Calculated properties

MgCdSSe (P4/mmm); HSE; density of states N(E) averaged over approximately E_F ± 0.4 eV 0.025 states/eV per atom
PbCd₅S₆ (Pm), P replacing S (site 1 of 6), 1 in 12; MS-PBEl; net μ_spin per cell 0.991 μB; maximum atom-resolved spin moment 0.110 μB
Sc₄Ge₂N (I4/mmm); PET-MAD-S 1.6 (machine-learned potential); average volume per atom 18 Å3/atom
Be3ZnTe4 (P-43m); HSE; computed largest eigenvalue gap in the neighborhood of the Fermi level 2.705 eV; computed energy separation between the highest filled and lowest empty states 2.705 eV
KAgCO₃ (Ibca), N replacing O (4-fold site), 1 in 12; GGA-PBEsol (remark: doubtful); computed largest eigenvalue gap in the neighborhood of the Fermi level 1.926 eV
Y₄ScP₅ (I4/m); SCAN+rVV10; density of states N(E) averaged over approximately E_F ± 0.4 eV 0.083 states/eV per atom
Ag₁₄InSn (P4/mmm), neutral vacant Ag site (site 1 of 5), 32-atom cell; HSEsol; density of states N(E) averaged over approximately E_F ± 0.4 eV 0.260 states/eV per atom
CuInSn (R3̄m), neutral vacant Cu site, 24-atom cell; OFR2; density of states N(E) averaged over approximately E_F ± 0.4 eV 0.400 states/eV per atom
cubic Li₂S; AM05; average volume per atom 15 Å3/atom [experimental value: volume = 15.62 Å³/atom (diffraction)]
Mo₂S₃Te (P2/m), neutral vacant S site (site 3 of 3), 24-atom cell; HSE03; computed largest eigenvalue gap in the neighborhood of the Fermi level 0.221 eV; computed energy separation between the highest filled and lowest empty states 0.221 eV
Ga₄AlIn₃As₄Sb₄ (Cm); vdW-DF-C09 (remark: doubtful: it includes the strain energy of another functional's geometry); ΔE_f 0.0 eV/atom
Hf₂Zr₂Zn₂In₅ (Pm); SOGGA11; computed energy gap 0.0 eV
Zn₇S₆Te (Cm), neutral vacant S site (site 5 of 6), 42-atom cell; HSE; computed largest eigenvalue gap in the neighborhood of the Fermi level 2.229 eV; computed energy separation between the highest filled and lowest empty states 2.229 eV
SrPdNiAl₅ (Imm2); GGA-PBEsol; computed energy gap 0.0 eV
Y₆GaBi₂ (P6̄2m); BEEF-vdW; density of states N(E) averaged over approximately E_F ± 0.4 eV 1.385 states/eV per atom
Rh₂CoAl, thin (112̄0)-oriented layer, about 8 Å thick; r²SCAN; density of states N(E) averaged over approximately E_F ± 0.2 eV 0.868 states/eV per atom; degree of spin polarisation around E_F -0.80 %; maximum atom-resolved spin moment 1.969 μB
In₄GaTe₄Se(100) (Imm2), 6.4 Å film; GGA-PBEsol; density of states N(E) averaged over approximately E_F ± 0.2 eV 0.445 states/eV per atom
CdGeN₂(110) (I4̄2d), 5.2 Å film; HSE; nearest-neighbor distance averaged over all atoms 1.874 angstrom; film thickness (nucleus to nucleus) 4.054 angstrom; shortest interatomic distance d_min 1.746 angstrom
Ca₆Mg₂N(111) (Fm3̄m), 17.7 Å film; HSE; computed energy gap 0.0 eV
MgLaSi₂ (I4₁/amd), neutral Mg on the Si site (3-fold site), 32-atom cell; r²SCAN; mean outward relaxation of the nearest neighbours around the defect 0.115 angstrom; maximum displacement of a host atom from its unrelaxed position 0.154 angstrom
In₃AlP₂As₂ (Cmm2); mBJ; hole conductivity effective mass (directional harmonic mean) 0.269 m0
YbZn₂As₂ (P3̄m1); HSE (remark: doubtful: it includes the strain energy of another functional's geometry); ΔE_f -0.8 eV/atom
MgSc₅Zn₄(110) (P4/mmm), 9.3 Å film; GGA-PBEsol; surface energy per unit area 1.4 J m-2
LiBa₂RuO₆(110) (Fm3̄m), 8.5 Å film; optB88-vdW; E_vac − E_F 4.8 eV
GdTaO4 (P2/c), Hf substituting for Ta, 25% Hf; rMS-RPBEl; net μ_spin per cell 27 μB; maximum atom-resolved spin moment 6.804 μB
Sc₂PbZrO₆ (R3); HSE; computed largest eigenvalue gap in the neighborhood of the Fermi level 4.363 eV; computed energy separation between the highest filled and lowest empty states 4.363 eV
Ru₃GeSi₂(110) (P4/mmm), 6.2 Å film; LDA (remark: doubtful: it includes the strain energy of another functional's geometry); surface energy per unit area 2.0 J m-2
LaFe (P63/mmc), neutral Fe vacancy (site 2 of 2), 32-atom cell; GGA-PBEsol (remark: doubtful); net μ_spin per cell 16.43 μB
Ni₅Ge (Cmme); r²SCAN; density of states N(E) averaged over approximately E_F ± 0.4 eV 1.014 states/eV per atom; degree of spin polarisation around E_F -50.76 %; maximum atom-resolved spin moment 0.592 μB
Ti₅Al₁₁ (P4mm), neutral vacant Ti site (site 4 of 5), 32-atom cell; TM; density of states N(E) averaged over approximately E_F ± 0.4 eV 0.459 states/eV per atom
alpha-Sr₂VO₄ (I4/mmm), Ta replacing vanadium, 1 in 5; GGA-PBEsol; density of states N(E) averaged over approximately E_F ± 0.4 eV 0.247 states/eV per atom; degree of spin polarisation around E_F 75.35 %; net μ_spin per cell 4.281 μB; maximum atom-resolved spin moment 0.810 μB
Ga₃BN₂P₂(112̄0) (P3m1), 8.3 Å film; HSE; EA 3.9 eV